Calculated properties

CsBeBrCl2 in Cc, -1.2% uniaxial strain along [100] / PET-OMat-S (machine-learned potential) / strain energy: 0.199 meV atom⁻¹ / uniaxial stress (+ tensile, − compressive): -0.163 GPa
tetragonal MgGeN₂ (magnesium germanium nitride) in I4̄2d, tetragonal / hybrid DFT (HSE06) / calculated smallest valence-to-conduction band gap at the same k-point: 3.980 eV [experiment: MgGeN2 (Pna21): band gap 4.28 eV (film, optical transmittance)]
TiPtCuIn in F-43m, on the lattice of TiNiCuIn / OFR2 / calculated band gap: 0.0 eV
LuOF in Pnma / PET-OMAD-S (machine-learned potential) (remark: doubtful: it relaxed to a cell whose proportions differ from the given one's by over 8%) / V/N: 13 Å^3/atom
LiAgAl2Se4 in I-42m, +1.8% shear strain between [110] and [001] / DFT (r2SCAN) (remark: without LO-TO splitting) / maximum zone-center phonon frequency (no LO-TO splitting): 410 cm^-1
tetragonal BaPbNb₂N₂O₄ in I4mm, tetragonal / DFT (r2SCAN) / formation energy from the elements: -2.1 eV per atom
wurtzite CdO in P63mc, +4.5% biaxial strain in the (10-10) plane / vdW-DF3-opt2 / strain energy: 15.79 meV atom⁻¹ / average in-plane stress (σ_xx + σ_yy)/2 (tensile > 0): 3.677 GPa
orthorhombic BaMgSe₂ in Cmcm, orthorhombic, at the lattice parameters of BaMgS₂ / DFT (r2SCAN) / frequency of the lowest Γ-point optical mode (negative values denote imaginary frequencies): -44.54 cm^-1
cubic W₆SiAs in Pm3̄, cubic / PET-MAD-S 1.6 (machine-learned potential) (remark: without LO-TO splitting) / maximum zone-center phonon frequency (no LO-TO splitting): 306 cm^-1
monoclinic Pb₂Sn₂Se₂STe in Cm, monoclinic / DFT (PBEsol) / V/N: 28 Å^3/atom
monoclinic Ru₂Co₂Ni in P2/m, monoclinic, ε_biax = -3% in the (001) plane / PBEsol+DMFT / calculated band gap: 0.0 eV
cubic Mg₂AlNbO₆ in Fm3̄m, cubic / GW (G₀W₀@HSE06) / optical absorption threshold at 10 per micron: 5.243 eV / optical reflectivity at a wavelength of 589 nm: 11.59 % / refractive index at 589 nm: 2.032 / extinction coefficient at 589 nm: 0.000 / refractive index at 193 nm: 2.696 / extinction coefficient at 193 nm: 1.701
cubic ScSe (scandium monoselenide) in F4̄3m, cubic / hybrid DFT (HSE06) / density of states within about 0.2 eV of the Fermi energy: 0.461 states/eV per atom / average band velocity magnitude at E_F: 5.740 10⁵ m/s
CaCd2As2 in I4/mmm / DFT (PBEsol) / formation energy from the elements: -0.4 eV per atom
orthorhombic Y₂HfTi₃Ir₄ in C222, orthorhombic, under uniaxial strain of +1.6% in the [100] direction / DFT (LDA) / V/N: 19 Å^3/atom
tetragonal PtS (platinum(II) sulfide) in P4₂/mmc, tetragonal, ε_biax = -1.6% in the (110) plane / DFT (PBEsol) / calculated smallest valence-to-conduction band gap at the same k-point: 0.523 eV [experiment: unstrained PtS (P42/mmc): band gap 0.64 eV (thermal gap)]
GaAlBP3 in P3m1, at 8 GPa / DFT (r2SCAN) (remark: without LO-TO splitting) / maximum zone-center phonon frequency (no LO-TO splitting): 749 cm^-1
orthorhombic Zr₄RuCu in Cmmm, orthorhombic, ε_biax = -0.5% in the (100) plane / hybrid DFT (HSE06) (remark: without LO-TO splitting) / maximum zone-center phonon frequency (no LO-TO splitting): 239 cm^-1
orthorhombic V₃Rh₅ in Amm2, orthorhombic / DFT (PBEsol) (remark: doubtful: the average over energy may be far from the value at the Fermi level itself, and can even change the other way) / density of states within about 0.2 eV of the Fermi energy: 0.982 states/eV per atom
Sr2Ca2Ru4SiGe3 in I4mm, +1.6% biaxial strain in the (001) plane / DFT (LDA) / density of states within about 0.4 eV of the Fermi energy: 0.424 states/eV per atom
anatase-type zirconia / DFT (PBEsol) (remark: without LO-TO splitting) / maximum zone-center phonon frequency (no LO-TO splitting): 618 cm^-1 [experiment: ZrO2 (monoclinic, P21/c): highest zone-centre phonon 753 cm⁻¹ (powder, Raman spectroscopy)]
Cu7AgS4 in Cm / rVV10 / density of states within about 0.4 eV of the Fermi energy: 0.122 states/eV per atom / max. Γ phonon freq. (computed cell): 294.2 cm^-1
27R-silicon carbide, ε_biax = +0.8% in the (0001) plane / DFT (r2SCAN) / static ε_r: 10 [experiment: unstrained SiC (cubic): static permittivity 9.72 (298 K, from infrared)]
tetragonal AuCu₂Zn in I4̄m2, tetragonal / DFT (PBEsol) (remark: doubtful: differences from other cells or methods may come from unequal k-meshes, smearings or other settings; without LO-TO splitting) / maximum zone-center phonon frequency (no LO-TO splitting): 205 cm^-1